Simulation summary

r²SCAN predicts that zirconium nickel tin (space group P6̄2m) has a density of 8.35 g/cm³, an energy above competing phases of 201 meV/atom, a cohesive energy of 5.09 eV/atom and a states at Fermi level of 0.35 per eV per atom. In experiments on ZrNiSn (MgAgAs type, F-43m), the density is 7.81 g/cm³ (X-ray density, X-ray powder diffraction).
r²SCAN predicts that Ce1 Mg1 N6 Zr3 (space group Cmc2₁) has a bulk modulus of 196 GPa.
r²SCAN predicts that O5 Sc3 Sr1 (space group Cmcm) has a shear modulus of 88 GPa and a Young's modulus of 222 GPa.
r²SCANh predicts that Ca23 Hg1 O32 Sn4 (space group Cmmm) has a volume of 14.3 Å³/atom.
r²SCAN predicts that the B1 Ca8 Mn15 P15 Si1 (010) surface (space group P1) has a surface energy of 0.89 J/m2.
r²SCAN+rVV10 gives the (001) surface of Mg2CoN2 (space group Cmme) a surface energy of 1.02 J/m2.
r²SCAN predicts that Mg1 N2 W1 (space group P6̄m2) has a bulk modulus of 273 GPa.
DD-r²SCANH with spin-orbit coupling predicts that O24 Ti7 Zr5 (space group Pc) has an excess of the least direct gap over the band gap by DD-r2SCANH of 0.00 eV.
HSE predicts that Al4 F25 H7 Li20 (space group Cm) has a calculated least direct gap of 6.24 eV.
r²SCAN predicts that Ga3 Ni3 Si4 (space group Im3̄m) has a volume of 13.5 Å³/atom.
r²SCAN gives Cu1 S8 Sn4 (space group F4̄3m) a density of 4.56 g/cm³, an energy above competing phases of 22 meV/atom, a cohesive energy of 3.58 eV/atom and a states at Fermi level of 0.23 per eV per atom.
r²SCAN+rVV10 predicts that the (211) surface of KMoO3 (space group Pm-3m) has a surface energy of 1.18 J/m2.
r²SCAN gives Ba2SnS4 (space group P21/c) a volume of 29.4 Å³/atom. When Ba2SnS4 (Pna21) is measured, the volume is 29.54 Å³/atom (diffraction).
r²SCAN predicts that Cr3 Ge2 Ru2 (space group P4/mmm) has a bulk modulus of 142 GPa.
r²SCAN predicts that Hf5 N10 Ti4 (space group P2/m) has a bulk modulus of 259 GPa.
r²SCAN+rVV10 gives ordered Mg₀.₇₅Hg₀.₂₅Se (space group Pmn2₁) a density of 4.58 g/cm³, an energy above competing phases of 26 meV/atom and a cohesive energy of 3.26 eV/atom.
r²SCAN predicts that the B6 Cu1 Si1 (130) surface (space group Cmce) has a surface energy of 2.19 J/m2.
r²SCAN+rVV10 gives Li1 Sn2 Te3 (space group P4/mmm) a density of 5.98 g/cm³, an energy above competing phases of 48 meV/atom, a cohesive energy of 3.12 eV/atom and a states at Fermi level of 0.46 per eV per atom.
r²SCAN+rVV10 gives the Ge1 Li2 Sr1 Te4 (110) surface (space group I4̄2m) a surface energy of 0.43 J/m2.
r²SCAN0 gives Sr16Zr7PoO32 (space group P-1) a calculated band gap of 4.40 eV.
r²SCAN predicts that Hf15 N28 Y12 (space group R3̄) has a net moment of 0.00 μB/atom.
G0W0 from r²SCAN, with the vacuum from r²SCAN predicts that the F1 N1 O1 Sr3 (001) surface (space group Pnma) has an ionisation energy by G0W0 of 3.64 eV and an electron affinity by G0W0 of 0.34 eV.
GGA-PBEsol gives C1 Ga1 La3 (space group Pnma) a net moment of 0.00 μB/atom.
a learned potential, harmonic, on a structure that the potential relaxed and DFT didn't predicts that Zn2BeS3 (space group Cmc21) (element: Be) has a lowest optical phonon at Γ (negative if imaginary) by a learned potential of 84 cm⁻¹, a highest phonon at Γ without the LO shift by a learned potential of 562 cm⁻¹, a lowest phonon among the waves that double the cell (negative if imaginary) by a learned potential of 68 cm⁻¹, a most imaginary phonon (negative, or 0 if there is none) by a learned potential of 0 cm⁻¹, a top of the phonon spectrum by a learned potential of 605 cm⁻¹ and a mean phonon frequency by a learned potential of 280 cm⁻¹.